## Sb4Si3GeS4 (I-42m, tetragonal)
r2SCAN+rVV10 results
density ρ: 5.133 g/cm^3
mean nearest-neighbour (NN) spacing: 2.665 Å
unit cell dimension a: 5.164 Å
unit-cell edge length c: 18.73 Å
⟨dNN⟩ (Sb site, 9-fold coordination): 2.988 Å

## Ta-Mo-Ga compound Ta2MoGa (P4/mmm, tetragonal)
HSEsol results
computed bandgap: 0.0 eV

## VSr3AsO8 (R3m, rhombohedral)
AM05 results
formation energy from the elements: -2.6 eV atom⁻¹

## Hf-Pd compound HfPd (Cmcm, orthorhombic)
PET-MAD-S 1.6 (machine-learned potential) results
mean atomic volume: 18 Å^3/atom

## GaTaSCl4 (C2, monoclinic)
optB88-vdW results
computed bandgap: 2.1 eV

## Ni2LuB2C (I4/mmm, tetragonal), +1.5% uniaxial strain along [001], other dimensions held
r2SCAN meta-GGA results
phonon-induced electrical resistivity parallel to the basal plane at 300 K: 47.72 μΩ cm
ρph(300 K) along c: 47.45 μΩ cm
dimensionless electron–phonon coupling λel-ph: 1.272
electron mean free path at 300 K: 2.631 nm
measured: unstrained Ni2LuB2C (I4/mmm): resistivity 46.8 μΩ cm (single crystal, in the basal plane, 295 K, in-plane resistivity), resistivity 47 μΩ cm (single crystal, 300 K), electron–phonon coupling constant 1.14 (single crystal, by McMillan's formula, from Tc and the Debye temperature)

## magnesium zinc sulfide (Mg3ZnS4) (P4/mmm, tetragonal)
DFT (PBEsol) results
frequency of the lowest Γ-point optical mode (negative values denote imaginary frequencies): 28.10 1/cm

## cadmium mercury zinc telluride (CdHg2ZnTe4) (I-4, tetragonal)
r2SCAN meta-GGA results
unit cell dimension a: 6.449 Å
unit-cell edge length c: 12.90 Å
density ρ: 6.744 g/cm^3
mean nearest-neighbour (NN) spacing: 2.726 Å